Compound & Space group & System & Theory & Mean atomic volume [Å³/atom] & experiment \\
\hline
LaPd$_{5}$ & P6/mmm, #191 & - & SevenNet-0 (machine-learned potential) & 18.9 & volume = 17.97 Å³/atom (diffraction) \\
InGaN2 & P3m1 & -2.4% uniaxial strain along [1-100] & GFN1-xTB (tight binding) & 14.8 & - \\
InGa$_{3}$Al$_{2}$N$_{6}$ & Cm, #8 & under biaxial strain of -1.5% in the (001) plane & LDA & 11.2 & - \\
AuIn2Sb2 & P-1 & -0.75% biaxial strain in the (001) plane & PBEsol & 24.3 & - \\